First-principles data

## NaBC4O8 (Cmcm), (101) surface, ending in 2 O over 2 O and 2 C, from the bulk band edges
DFT (r2SCAN) results
CBM depth below vacuum: 4.09 eV

## monoclinic CeBr4 (#12)
r2SCAN+rVV10 results
exfoliation energy normalised by in-plane area: 10.8 meV/Å^2
exfoliation energy: 53 meV atom⁻¹
single-layer ionisation potential: 7.64 eV
χ (monolayer): 6.42 eV

## cubic ordered Mg0.125Cd0.875Te (#216), (210) facet, top layer half a plane of Te, then 4 Cd, from the bulk band edges
r2SCAN+rVV10 results
IP: 5.96 eV

## β-Si3N4, substitutional P on the Si site
r2SCAN with HSE06 band edges results
E(+1/−1) - E_VBM: 4.04 eV
E_CBM - E(+1/−1): 1.72 eV
E(−1/−3) - E_VBM: 5.03 eV
E_CBM - E(−1/−3): 0.74 eV

## 1T-TiTe2 (P-3m1)
r2SCAN+rVV10 results
cell volume per atom: 27.3 A^3/atom
measured: volume 26.76 Å³/atom (diffraction)

## CdI2-type ZrSe2, substitutional Al on the Zr site
r2SCAN+rVV10 with HSE06 band edges results
E(0/−1) - E_VBM: 0.01 eV
E_CBM - E(0/−1): 0.96 eV

## tetragonal CsLiHgTe2 (#119), self-trapped electron polaron
r2SCAN+rVV10 results
remark: no self-trapped carrier was found
trapping energy: 0.00 eV

## IrAs3 (Im-3)
DFT (r2SCAN) results
cell volume per atom: 19.3 A^3/atom
measured: volume 18.97 Å³/atom (diffraction)

## monoclinic ordered GeTe0.2Se0.8 (#12)
DFT (r2SCAN) results
hull distance: 104 meV atom⁻¹
cohesive energy: 3.28 eV per atom
theoretical density: 5.78 g/cc
SOC-corrected formation energy: -0.096 eV per atom

## monoclinic Ga2O3, substitutional Ca on the Ga site adjacent to substitutional F on the O site
DFT (r2SCAN) results
lowest energy found relative to the nearest-neighbour configuration for defects 3.53 Å apart in charge state 0: 0.45 eV
lowest energy found relative to the nearest-neighbour configuration for defects 3.65 Å apart in charge state 0: 0.56 eV
lowest energy found relative to the nearest-neighbour configuration for defects 4.4 Å apart in charge state 0: 0.55 eV

## monoclinic ordered Mg0.5Zn0.5Se (#8), (010) facet, top layer MgZnSe2, then MgZnSe2
r2SCAN+rVV10 results
computed electronic band gap of the surface: 2.50 eV

## tetragonal BaPd2O3 (#141), (110) facet, top layer half a plane of Pd, then BaO3, from the bulk band edges
DFT (r2SCAN) results
CBM depth below vacuum: 3.39 eV